Simulation summary

Fe5CoB6 (Amm2, no. 38), under biaxial strain of +3.6% in the (100) plane by WC => net moment 0.69 μB/atom
SnGe2SiO8 (Cmm2) by PET-OMat-S (machine-learned potential) (remark: without LO-TO splitting) => top optical phonon 800 cm-1
tin(IV) sulfide (SnS2) (Fd-3m, no. 227) by r2SCAN meta-GGA (remark: doubtful: it includes the strain energy of another functional's geometry) => energy of formation -0.49 eV/atom; vs lab value: SnS2 (hexagonal, P-3m1): formation enthalpy -153.6 kJ/mol (298.15 K)
InGa3O6 (Cm), at 3 GPa by HSE06@PBE => theoretical band gap 3.45 eV; vs lab value: (In0.25Ga0.75)2O3 (alloy): band gap 4.55 eV (film)
VCuI2F (C2/m, no. 12), under an applied pressure of 3 GPa by DFT (PBEsol) => longest distance from V to its first shell of neighbours 1.957 Å, change in volume -6.151 %
Hf2SnGeO8 (Cmmm), +1.5% biaxial strain in the (010) plane, other dimensions held by PBE0@PBE => theoretical smallest direct gap 4.259 eV
BiSbSTe2 (R3m), -1% biaxial strain in the (0001) plane by PET-MAD-S 1.6+D3(BJ) (machine-learned potential) => energy relative to the unstrained cell 1.372 meV/atom, mean in-plane stress, positive in tension -0.760 GPa
HfZr2SnSe8 (I-4, no. 82) by MACE-MPA-0 (machine-learned potential) (remark: without LO-TO splitting) => top optical phonon 202 cm-1
ordered Sn0.1Ge0.7Si0.2 (R3m, no. 160), under biaxial strain of +0.75% in the (0001) plane by DFT (PBE) => strain normal to the (0001) plane -0.303 %
Co3Rh (P-6m2) by DFT (PBE) => net moment 1.39 μB/atom
KInP2S7 (C2, no. 5), under biaxial strain of -2.25% in the (001) plane by PET-OMat-S (machine-learned potential) => volume 26.8 Å³/atom; vs lab value: unstrained KInP2S7 (C2): volume 24.74 Å³/atom (diffraction)
Sn4C9Si3 (P3m1), +2.4% biaxial strain in the (0001) plane by DFT-LDA => density of states within about 0.4 eV of the Fermi level 0.155 states/eV per atom
Cs2AgCoF6 (Fm-3m, no. 225) by DFT-LDA => energy of formation -2.37 eV/atom
ordered SnS0.25Se0.75 (Pm, no. 6) by GLLB-SC => theoretical band gap 1.22 eV; vs lab value: SnS0.25Se0.75 (alloy, Pnma): band gap 0.94 eV (300 K)
CdZnH2F2 (Cmmm) by DFT (PBEsol) => density 5.240 g/cm³, mean distance to the nearest neighbour 1.890 Å, lattice constant a 5.982 Å, lattice constant b 7.300 Å, lattice constant c 3.161 Å, mean distance from the Cd site to its 6 nearest neighbours 2.167 Å
Zn5HgS3Te3 (P3m1, no. 156) by PET-MAD-S 1.6 (machine-learned potential) => shear modulus (Hill average) 24.53 GPa, Young's modulus (Hill average) 64.12 GPa, elastic constant C11 88.33 GPa, elastic constant C12 40.18 GPa, elastic constant C13 33.28 GPa, elastic constant C33 109.2 GPa